| compound | symmetry | case | theory | remark | result | experiment |
|---|---|---|---|---|---|---|
| Ga2PSCl | Pmn2_1 | - | r²SCAN+D4 | - | calculated band gap 2.64 eV | - |
| Li2IrPt | P-6m2 | - | r²SCAN+rVV10, from the Fermi surface | - | average Drude plasma frequency 6.92 eV | - |
| LaNi2B2 | I4/mmm | - | a learned potential, which relaxed it where DFT didn't | - | MLIP-relaxed volume 13.22 Å^3/atom; E_form (relaxed and evaluated with an ML potential) -0.345 eV atom⁻¹; E_hull (ML potential only, no DFT relaxation) 131 meV atom⁻¹ | - |
| ThAu2Pb | Fm-3m | - | anisotropic Eliashberg theory in r²SCAN | - | anisotropic Migdal–Eliashberg critical temperature Tc calculated with r²SCAN 0.3 K | - |
| PbMgSe2 | R-3m | - | rev-vdW-DF2 | - | volume 25.0 Å^3/atom | - |
| LiV2ReO9 | P-3m1 | - | r2SCAN | without LO-TO splitting | highest optical phonon frequency at Γ 1090 cm-1 | - |
| Ba3LuSb2O9 | Immm | gap: G0W0, wavelength: 297, thickness: 500 | an independent-particle absorption spectrum (r²SCAN, shifted to G0W0's gap) | - | calculated absorption onset relative to the band gap 0.14 eV; optical constant n at 297 nm 2.39; refractive-index anisotropy at 297 nm 0.928 | - |
| Pd2CuH3 | Imm2 | - | r2SCAN | - | crystal density 8.77 g/cm3; cohesive energy of the solid 3.21 eV atom⁻¹; electronic DOS g(EF) 0.24 per eV per atom | - |
| ZrPt2Zn | Fm-3m | - | r²SCAN, from the optical spectrum | - | plasma frequency ωp of the free electrons 6.20 eV | - |
| Pb2Sn2S3I2 | P-3m1 | - | r²SCAN+rVV10 | - | volume 30.0 Å^3/atom | - |
| SnGeCl4 | Amm2 | - | r²SCAN+rVV10 | - | volume 33.9 Å^3/atom | - |
| CaTi2N3 | P-3m1 | - | PBEsol | - | ωln 33.0 meV; intrinsic London penetration depth 63 nm; clean-limit coherence length 55 nm; superconducting gap anisotropy on the Fermi surface 27 %; λ⟨ω²⟩ 1048 meV² | - |
| Zr3Sn | Cmcm | - | r2SCAN | - | ΔHf -0.39 eV atom⁻¹ | - |
| CuBr2 | C2/m | - | r²SCAN+rVV10 | - | site magnetic moment (max.) 0.47 Bohr magnetons; magnetization 0.00 T; energy change from FM to the most stable non-FM ordering -33 meV per magnetic atom | ordered moment 0.39 μB (for Cu, 1.8 K, neutron powder diffraction) |
| PbTh2N2 | I4/mmm | - | r2SCAN | - | crystal density 9.71 g/cm3; formation energy ΔEcp relative to the most competing phases -24 meV atom⁻¹; cohesive energy of the solid 6.41 eV atom⁻¹; electronic DOS g(EF) 0.46 per eV per atom | - |
| Cs2RbSbO3 | P2_13 | - | r2SCAN | - | total magnetic moment per atom 0.00 μB/atom | - |
| FeCoGaSi | F-43m | - | r2SCAN | - | ΔHf -0.17 eV atom⁻¹ | - |
| KSbI4 | C2/m | - | a calculation of effective masses (r²SCAN on HSE06+D3's structure, without spin-orbit coupling) | - | magnitude of the exchange splitting of the valence band edge 0.00 eV | - |
| SbF3 | C2/c | - | r²SCAN+rVV10 | - | total magnetic moment per atom 0.00 μB/atom | - |
| alpha-P3N5 | C2/c | - | HSE06 | - | volume 12.3 Å^3/atom | P3N5 (Imm2): volume 9.25 Å³/atom (diffraction) |
| Ti2CF2 | P-3m1 | - | PBEsol+Gutzwiller | - | Gutzwiller mass enhancement m*/m 1.09; Sommerfeld coefficient γ per formula unit in the Gutzwiller approximation 5.5 mJ/(mol K²); RMS local magnetic moment along one axis on the most magnetic site (Gutzwiller approximation) 1.46 Bohr magnetons | - |
| Ba3Sc2WO9 | P-3m1 | - | r²SCAN+rVV10 | - | volume 13.8 Å^3/atom | - |
| RbCaI3 | R-3c | - | r²SCAN+rVV10 | - | calculated band gap 4.26 eV | - |
| Li2Si2O5 | Pbcn | - | r2SCAN | - | calculated band gap 6.12 eV | - |